Calculated properties

compound; space group; system; functional; remark; result; lab value
Gd2OS2; P21/c; -; PBE+U; -; volume 20.3 Å³/atom; volume 19.89 Å³/atom (293 K, diffraction)
PdPbS4; P2/m; -; rev-vdW-DF2; -; density of states within about 0.2 eV of the Fermi level 0.350 states/eV per atom; -
cubic ReTe2; Pa-3; -; rev-vdW-DF2; -; energy of formation 0.25 eV/atom; -
monoclinic ordered Sn0.75Si0.25SSe; P2/m; (100) biaxial strain, ε = +0.75%; HLE17; doubtful; hole mass (harmonic mean over directions) 0.668 m_e; -
tetragonal ordered MnRu2Si0.5Ge0.5; P4/mmm; -; SevenNet-0 (machine-learned potential); without LO-TO splitting; top optical phonon 291 cm-1; -
hexagonal SrTiB4; P6/mmm; -; MACE-MPA-0 (machine-learned potential); -; volume 10.6 Å³/atom; -
monoclinic Li4Nb4SO7; Cm; (001) biaxial strain, ε = +0.75%; PBEsol; -; volume 10.4 Å³/atom; -
Rb2In2PbSn; P4mm; -; r2SCAN; doubtful; density of states within about 0.2 eV of the Fermi level 0.184 states/eV per atom; -